Simulation summary

DFT (PBE) predicts that As2CoMnSb2 (Pm, monoclinic) (at 4 gigapascals) has an average volume per atom of 17.6 A^3/atom.

DFT (PBEsol) gives BaSi2 (P6/mmm) (-1% uniaxial strain along [1-100]) an average volume per atom of 24.3 A^3/atom. When unstrained BaSi2 (P6/mmm) is measured, the volume is 26.87 Å³/atom (diffraction).

RPBE+D3 predicts that ClLi (P6_3/mmc, hexagonal) has an average volume per atom of 17.2 A^3/atom. As measured, ClLi (Fm-3m) has a volume of 17.00 Å³/atom (diffraction).

DFT (PBEsol) predicts that Al2PAs (P-4m2) has an average volume per atom of 21.7 A^3/atom.

PBE+D2 predicts that Al3As2Sb (P3m1, trigonal) has an average volume per atom of 24.5 A^3/atom.

DFT (r2SCAN) predicts that Au (Im-3m, cubic) has an average volume per atom of 17.7 A^3/atom. When Au (Fm-3m) is measured, the volume is 16.88 Å³/atom (293 K, diffraction).

r²SCAN+rVV10 gives LaNb2O8Y (C2, monoclinic) (-1.5% [010] uniaxial strain) an average volume per atom of 12.9 A^3/atom.

MACE-MPA-0 (machine-learned potential) gives BaLiP (P-6m2, hexagonal) an average volume per atom of 25.9 A^3/atom.

SevenNet-l3i5 (machine-learned potential) predicts that GaIn2Sb3 (P-3m1, trigonal) has an average volume per atom of 27.6 A^3/atom.

DFT (PBE) gives Ag3Co3Sn2 (Pmm2, orthorhombic) an average volume per atom of 16.5 A^3/atom.

DFT (PBEsol) gives AgAs2MnSr (I-4m2, tetragonal) an average volume per atom of 21.0 A^3/atom.

DFT (PBE) gives AlBa2O6Ta (Fm-3m, cubic) an average volume per atom of 13.1 A^3/atom.

DFT (PBE) predicts that ordered Zr0.2Ti0.8N (R-3m, rhombohedral) (+1.6% biaxial strain parallel to (10-10)) has an average volume per atom of 10.3 A^3/atom.

DFT (PBE) predicts that HfO9Pb3Zr2 (Cmmm, orthorhombic) has an average volume per atom of 14.7 A^3/atom.

LAK predicts that Al6P5N (P31m) (+1.2% biaxial strain in the (0001) plane) has an average volume per atom of 18.9 A^3/atom.

r²SCAN+rVV10 gives NbSe4Te4W3 (P3m1, trigonal) an average volume per atom of 23.5 A^3/atom.

PBE+D3(BJ) predicts that NbS4Te4W3 (P3m1, trigonal) (+2.4% biaxial strain parallel to (0001)) has an average volume per atom of 21.6 A^3/atom.

GFN1-xTB (tight binding) predicts that 14H-CSi (-2.4% biaxial strain parallel to (0001)) has an average volume per atom of 10.9 A^3/atom. Experiment gives unstrained CSi (P3m1) a volume of 10.35 Å³/atom (diffraction).

PBE+D3(BJ) predicts that WMoSe4 (P-6m2) has an average volume per atom of 19.8 A^3/atom.

PET-OMAD-S (machine-learned potential) gives K3BiNb2O9 (P4mm) (+3.6% biaxial strain in the (001) plane) an average volume per atom of 14.2 A^3/atom.

DFT (PBE) predicts that ordered PbZr0.5Ti0.5O3 (P4mm, tetragonal) (-3% [110] uniaxial strain) has an average volume per atom of 14.6 A^3/atom.

DFT (PBEsol) gives AgIn (R-3m, rhombohedral) an average volume per atom of 19.8 A^3/atom.

MACE-MPA-0 (machine-learned potential) gives CaO6PbZr2 (Pmm2, orthorhombic) an average volume per atom of 15.0 A^3/atom.

DFT-LDA predicts that Co2Hf (Fd-3m, cubic) has an average volume per atom of 12.5 A^3/atom. In experiments on it, the volume is 13.68 Å³/atom (diffraction).

CHGNet 0.3.0 (machine-learned potential) gives AsCd2Cl (P3m1, trigonal) (-3.6% biaxial strain parallel to (0001)) an average volume per atom of 31.2 A^3/atom.

DFT (PBEsol) gives ordered Mg0.25Cd0.5Zn0.25O (Cm, monoclinic) (at 20 gigapascals) an average volume per atom of 10.2 A^3/atom.

PBEsol+D3 gives rock-salt ZnO (Fm-3m) (-1% uniaxial strain along [110]) an average volume per atom of 9.4 A^3/atom. In experiments on unstrained ZnO (P63mc), the volume is 11.90 Å³/atom (298 K, diffraction).

SevenNet-l3i5 (machine-learned potential) gives F6PdRb2 (Fm-3m, cubic) (-2% biaxial strain parallel to (001)) an average volume per atom of 18.3 A^3/atom. In the lab, unstrained F6PdRb2 (Fm-3m) shows a volume of 17.48 Å³/atom (diffraction).

DFT (r2SCAN) predicts that ordered Hg2SnS2.5Te0.5 (P3m1, trigonal) (at 2 gigapascals) has an average volume per atom of 22.5 A^3/atom.

MACE-MPA-0 (machine-learned potential) gives PdNi (R-3m) an average volume per atom of 13.4 A^3/atom.

WC predicts that BiO6Sr2Ta (Amm2, orthorhombic) (-1% biaxial strain parallel to (010)) has an average volume per atom of 16.6 A^3/atom.

DFT (PBEsol) predicts that hexagonal GePd2 (+1.5% biaxial strain parallel to (10-10)) has an average volume per atom of 14.9 A^3/atom.